Simulation summary

Tm2Ir5B4 (Fmmm) by DFT-r2SCAN -> mean linear thermal expansion coefficient at room temperature within the full quasi-harmonic approximation (r2SCAN) 7.1 ×10⁻⁶ K⁻¹, absolute ratio of negative- to positive-Grüneisen mode contributions to thermal expansion at room temperature, calculated with r²SCAN 0.0 %
tungsten aluminum boride MAB phase by r²SCAN, from the optical spectrum -> plasma frequency ω_p of the free electrons 3.51 eV
PbAlIO6 (P312) by DFT-r2SCAN -> calculated band gap E_g 2.5 eV
Sn3O4 (tritin tetroxide) (Pccn) by r²SCAN with independent particles and HSE06's gap, at 589 nm -> birefringence at 589 nm (if below the direct band gap) 0.109, n at 589 nm (for ħω < direct E_g) 2.30
SrTh2N2F4 (P-3m1) by DFT-r2SCAN -> calculated direct band gap 2.63 eV
SrHgTi2O6 (Pmc21) by DFT-r2SCAN -> net magnetization 0.0 μ_B/atom
LiTb3GeTe3 (Pm-3m) by DFT-r2SCAN (remark: 4f moments left out) -> net magnetization 0.0 μ_B/atom
β-InSe (P63/mmc) by DD-r²SCANH with spin-orbit coupling -> DD-r2SCANH minimum direct gap minus fundamental gap 0.00 eV
RbNa2CuO2 (I4/mmm) by r²SCAN+rVV10 -> net magnetization 0.0 μ_B/atom
RbKPtTe2 (Imm2) by DFT-r2SCAN -> electronic dielectric permittivity ε_el (r2SCAN meta-GGA) 6.30
Zr2(CN2)N2 (P-3m1) by r²SCAN+rVV10 -> E_f -1.3 eV per atom
RbLu2F7 (Cmmm) by HSE06, on the structure from r²SCAN -> electronic contribution to the relative permittivity at the HSE06 level 2.09
CsRbCd2F6 (P4/mmm) by DFT-r2SCAN -> high-frequency dielectric constant 2.42
KSrCu2P2 (P-3m1) by r²SCAN+rVV10 -> lowest plasma energy ħω_p over all polarisations 0.09 eV, solar-weighted absorptance of a planar surface 58 %, quasi-static Q_LSPR (−ε_1/ε_2) at 633 nm 0.00, optical reflectance for 633 nm light 27 %
Hf2ZnB2 (P-6m2) by DFT-r2SCAN -> mass density 10.70 g cm⁻³, energy above the lowest-energy combination of other phases 110 meV atom⁻¹, atomisation energy per atom 5.95 eV per atom, D(E_F) 0.49 per eV per atom
Li4NH (lithium nitride hydride) (R-3m) by DFT-r2SCAN -> volume per atom 11 Å^3/atom [measured: Li4NH (I41/a): volume 9.79 Å³/atom (293 K, diffraction)]
SrVO3F (Pnma) by DFT-r2SCAN -> volume per atom 15 Å^3/atom
CdIn2Se4 (cadmium indium selenide) (I-42m) by DFT-HSE06 -> volume per atom 29 Å^3/atom
Na2BaZrS4 (I-42d) by DFT-r2SCAN -> volume per atom 26 Å^3/atom
CsAg2PS4 (C2/c) by r²SCAN+rVV10 -> volume per atom 25 Å^3/atom
Lu2O(CO3)2 (P42/m) by r²SCAN, of the electrons alone, at long wavelengths -> index of refraction (n) 1.628, birefringence δ 0.026
InTaOBr4 (C2) by r²SCAN+rVV10 -> E_f -1.4 eV per atom
PbSn4SiO4(PO4)2 (Iba2) by r²SCAN+rVV10 -> net magnetization 0.0 μ_B/atom
Ca3Au5 (P-62m) by DFT-PBEsol -> net magnetization 0.0 μ_B/atom
SrAg2GeSe4 (I222) by DFT-r2SCAN -> mass density 5.57 g cm⁻³, energy above the lowest-energy combination of other phases -8 meV atom⁻¹, atomisation energy per atom 3.49 eV per atom
BaInSn3 (I4mm) by PBEsol with the coupling to phonons -> γ 8.25 mJ/(mol K²)
Zr2Ir2SbAs (P-4m2) by r²SCAN+rVV10 -> maximum eigenvalue of the hole effective-mass tensor 0.56 m_e, separation ΔE between the top valence band and the next lower band at the hole band edge 0.00 eV, smallest vertical gap to the next band up among states near the conduction band edge 0.50 eV, smallest energy separation to the next band among states near the valence band maximum 0.00 eV, averaged effective mass of the heavier carrier type (electron or hole) 0.56 m_e
As2Te3 (P-3m1) by DFT-r2SCAN -> maximum eigenvalue of the hole effective-mass tensor 0.24 m_e, hole density-of-states effective mass 1.06 m_e, separation ΔE between the top valence band and the next lower band at the hole band edge 0.55 eV, smallest energy separation to the next band among states near the valence band maximum 0.26 eV [measured: As2Te3 (monoclinic, P21/c): hole mass 0.5 m_e (density-of-states)]
Ag3TeI (Cc) by DFT-HSE06 -> calculated direct band gap 1.36 eV
FeRh4Ir (P4/mmm) by r²SCAN, from the Fermi surface -> average Drude plasma frequency 5.35 eV
KLuZnSe3 (Cmcm) by DFT-HSE06 -> calculated band gap E_g 3.1 eV
TaWTe4 (Pmn21) by r²SCAN, from the optical spectrum -> plasma frequency ω_p of the free electrons 2.40 eV